Simulation summary

| compound | symmetry | case | method | remark | result | experiment |
|---|---|---|---|---|---|---|
| ZrSnS₄ | P2/m, no. 10 | isolated sheet, number of layers: 3 | LDA | - | E_vac − E_F 6.70 eV | - |
| PdAl | P2₁3, no. 198 | - | MEAM (force field) | - | V/N 13.6 Å^3/atom | - |
| ordered Sc₀.₅Ga₀.₅N | R3̄m, no. 166 | Ga-site Zn, +1% (0001) biaxial strain ({111} of the parent cubic lattice), 1 out of 7 replaced | MACE-MPA-0 (machine-learned potential) | - | substitution energy E_sub 0.13 eV | - |
| WSSe | - | neutral S vacancy in a sheet, 36-atom supercell, referenced to the pure elements | PET-OMAD-S+D3(BJ) (machine-learned potential) | - | E_form 3.61 eV | - |
| ordered Hf₀.₈Zr₀.₂N | R3̄m, no. 166 | - | PBE | - | lattice constant a 3.215 Å; unit-cell parameter c 39.41 Å | - |
| titanium(IV) oxide (TiO₂) | - | (110) thin film, roughly 12 angstroms thick | HSEsol | - | computed smallest valence-to-conduction band gap at the same k-point 3.767 eV | - |
| Zr2CSn MAX phase | P63/mmc | Ga substituting for Sn, 12.5% Ga | LAK | - | mean density of states in a window of roughly ±0.4 eV centred on E_F 0.347 states/eV per atom | - |
| KMo₂AgC₂ | P6̄m2, no. 187 | Ag-site Pt, site fraction 1/4 | PBEsol | - | mean density of states in a window of roughly ±0.4 eV centred on E_F 0.665 states/eV per atom | - |
| BeTiNi2 | P4/mmm | W substituting for Ti, 25% W | revPBE | - | mean density of states in a window of roughly ±0.4 eV centred on E_F 0.611 states/eV per atom | - |
| ordered Mg₀.₂₅Cd₀.₂₅Zn₀.₅S(112̄0) surface | P3m1, no. 156 | 5.9 Å thick layer | PBEsol | - | mean NN distance 2.311 Å; film thickness (nucleus to nucleus) 4.376 Å; minimum atomic pair distance r_min 2.237 Å | - |
| ordered ZnSn₀.₅Si₀.₅O₃ | R3, no. 146 | neutral Sn vacancy, 40-site supercell | PBE | doubtful: the moment doesn't fit the electron count, so bands are partly filled on this k-mesh | cell spin magnetic moment 0.895 μ_B; maximum spin magnetic moment on a single atom 0.086 μ_B | - |
| ordered AlP₀.₂As₀.₈ | R3m, no. 160 | - | PBE | - | lattice constant a 4.023 Å; unit-cell parameter c 49.23 Å | - |
| ordered WSe₁.₇₅S₀.₂₅ | R3m, no. 160 | isolated sheet, 1L nanosheet | r²SCAN+D3(BJ) | - | m_e* 0.34 mₑ | - |
| Ba₂ZrSnO₆ | P4/mmm, no. 123 | neutral O vacancy (next to 2 Sn), 30-atom supercell, referenced to the pure elements | PBE+rVV10L | doubtful: it includes the strain energy of another functional's geometry | E_form 4.44 eV | - |
| AsSbSe₂Te | R3m, no. 160 | isolated sheet, 1L nanosheet | PET-OMat-S+D3(BJ) (machine-learned potential) | - | cleaving energy 0.39 J/m^2 | - |
| ordered Cd₀.₂Zn₀.₈S₀.₂Te₀.₈ | Imm2, no. 44 | - | HSE06@PBE | - | computed smallest valence-to-conduction band gap at the same k-point 1.697 eV | - |
| Cs₃Bi₂AsF₁₈ | P3̄, no. 147 | - | PET-MAD-S 1.6 (machine-learned potential) | - | bulk modulus B_0 14 GPa | - |
| ordered Mg₀.₅Cd₀.₅I₂ | - | isolated sheet | LDA | - | CBM depth below vacuum 4.00 eV | - |
| Janus PtSSe | P3m1 | sheet, 1 layer | PBE+D3(BJ) | - | E_form -0.25 eV per atom | - |
| HfSnS₂Se₂ | P2/m, no. 10 | neutral Sn interstitial, 24-atom supercell, referenced to the pure elements | PET-MAD-S 1.6+D3(BJ) (machine-learned potential) | - | E_form 0.57 eV | - |
| vacancy-ordered double perovskite cesium hexachlorotellurate(IV) | Fm3̄m, no. 225 | - | PBEsol | - | V/N 31.6 Å^3/atom | volume = 31.69 Å³/atom (diffraction) |
| Pt₃Ni₃Sb₂ | P4̄m2, no. 115 | neutral Sb vacancy (next to 8 Ni and 4 Pt), 32-atom supercell, referenced to the pure elements | PBEsol | - | E_form 1.38 eV | - |
| FeB-type TiSi | Pnma | (001) surface, 7.5 Å film | PBEsol | - | mean density of states in a window of roughly ±0.2 eV centred on E_F 1.056 states/eV per atom | - |
| Ti₂HfCN₂(010) surface | Imm2, no. 44 | 6.5 Å thick layer | PET-OMAD-S (machine-learned potential) | - | surface formation energy 1.66 J/m^2 | - |